isotropic Eliashberg theory in PBEsol gives NbBS (P-3m1, #164) an isotropic Eliashberg Tc of 0.4 K.
r2SCAN predicts that CaYAlO4 (I4mm, #107) has an ε_elec from r2SCAN of 3.81.
an independent-particle absorption spectrum (r2SCAN+rVV10, shifted to HSE06's gap) gives WSi2P4 (P6_3/mmc, #194) a birefringence (λ = 589 nm) of 0.140, a n(589 nm) of 3.71 and a calculated optical absorption edge minus bandgap of 0.00 eV.
r2SCAN predicts that Hg2Sn3F14 (I4/m, #87) has a net magnetization of 0.00 μB/atom.
r2SCAN gives CsCdSb (P213) a cell volume per atom of 40.3 Å^3/atom.
r2SCAN+rVV10 gives AgAlI4 (I-4, #82) a net magnetization of 0.00 μB/atom.
derived from strained cells' stresses (r2SCAN+rVV10) predicts that AgScTe2 (R-3m, #166) (temperature: 600, bands: hse06, carriers: electrons, doping: 19) has a longitudinal speed of sound of 3.6 km s⁻¹.
r2SCAN gives K2NaP (F-43m, #216) (temperature: 600, doping: 21) a best-axis power factor S²σ at optimal electron doping at 600 K for a relaxation time of 10 fs of 4.8 μW/(cm K²), a conductivity mass for p-type doping of 10²¹ cm⁻³ at 600 K of 3.63 mₑ, a Nv*K* (p = 10²¹ cm⁻³, T = 600 K) of 2.9 and a p-type PF_max (best axis, 600 K, τ = 10 fs) of 48.8 μW/(cm K²).
r2SCAN gives Ca3P2 (P-3m1, #164) a calculated electronic band gap of 1.68 eV.
r2SCAN gives Zr3AlC (Cmcm) a net magnetization of 0.00 μB/atom.
HSE06 predicts that KLi2P (Pmmn, #59) has a calculated minimum direct band gap of 1.69 eV.
r2SCAN predicts that La6LuIn (Fm-3m, #225) has a net magnetization of 0.00 μB/atom.
r2SCAN predicts that SrEuTi2O5 (P4/mmm, #123) has a calculated electronic band gap of 0.00 eV.
r2SCAN predicts that LaTe2O5Cl (Amm2, #38) has an electronic dielectric constant of 4.54.
r2SCAN predicts that KAuF4 (I4/mcm, #140) has a cell volume per atom of 17.0 Å^3/atom. Measurements on it find a volume of 17.01 Å³/atom (diffraction).
r2SCAN gives GaAl2 (I4/mmm, #139) a cell volume per atom of 16.8 Å^3/atom.